Calculated properties

crystal & symmetry & system & theory & remark & net spin moment [Bohr magnetons per atom] & measured \\
\hline
VAu5 & P2/m & +1.5% biaxial strain in the (001) plane & vdW-DF-cx & - & 0.00 & - \\
EuMn$_2$Sb$_2$ & P3m1 & - & DFT (r2SCAN) & - & 1.40 & - \\
Hf$_2$IrCo$_3$ & R$\bar{3}$m & - & HISS & - & 0.59 & - \\
Cu2Sb-type manganese aluminum germanide & P4/nmm & +2% [001] uniaxial strain & r2SCAN-L & - & 0.73 & unstrained MnAlGe (Cu2Sb type, P4/nmm): saturation moment per atom = 0.567 μB \\
FrFeF$_6$ & R$\bar{3}$ & - & DFT (r2SCAN) & - & 0.38 & - \\
Eu2CuZn & R3m & - & r2SCAN+D3(BJ) & - & 3.81 & - \\
Ni$_8$Li$_3$Cu & P$\bar{3}$m1 & - & DFT (r2SCAN) & - & 0.38 & - \\
WCu$_3$ & Pm$\bar{3}$m & - & r2SCAN+SOC & - & 0.33 & - \\
MnCo$_4$Al$_2$In & Pmmm & - & LDA+SOC & - & 0.54 & - \\
Cr3FeAl4 & P4/mmm & - & DFT (PBEsol) & not the ground state & 1.06 & - \\
CoNiAgCu & Pmm2 & - & MS-B86bl & - & 0.63 & - \\
RbFe$_2$As$_2$ & I4/mmm & - & hybrid DFT (HSE06) & - & 0.91 & - \\
FeCu$_2$In$_4$ & I4/mmm & - & optB86b-vdW & not the ground state & 0.22 & - \\
Ti$_3$Cu$_2$Zn & P4/mmm & - & DFT (LDA) & - & 0.18 & - \\
LaGdCo6B4 & P6/mmm & - & hybrid DFT (HSE06) & - & 0.79 & - \\
ilmenite-type CoVO$_3$ & R$\bar{3}$ & - & r2SCAN+rVV10 & - & 0.80 & - \\
TaCo$_3$S$_4$ & P$\bar{4}$3m & - & DFT (PBEsol) & not the ground state; doubtful: the run may have ended in a false, metastable or unconverged electronic or spin state & 0.69 & - \\
europium dicarbide & I4/mmm & ε$_{biax}$ = +2% in the (001) plane & DFT (r2SCAN) & - & 2.28 & unstrained EuC2 (C2/c): saturation moment per atom = 2.233 μB (ceramic, 2.5 K, vibrating sample magnetometry up to 14 T) \\
triiron silicide & I4/mmm & - & HSE12s & doubtful: it relaxed to a cell whose proportions differ from the given one's by over 8% & 2.20 & Fe3Si (DO3, Fm-3m): saturation moment per atom = 1.2 μB (extrapolated to 0 K) \\
Fe$_7$Co & Im$\bar{3}$m & - & DFT (LDA) & - & 2.04 & - \\
WTi2S5Te & P3m1 & on the lattice of WMo2S5Te & HSE06+D3(BJ) & - & 0.09 & - \\
CuCrO2 & Cmcm & at 1.5 GPa & TASK & - & 0.00 & - \\
Ti2Cu5Pd & I4/mmm & - & hybrid DFT (HSE06) & - & 0.47 & - \\
TaTi$_4$CN$_4$ & P3m1 & - & mBEEF & doubtful: the run may have ended in a false, metastable or unconverged electronic or spin state & 0.31 & - \\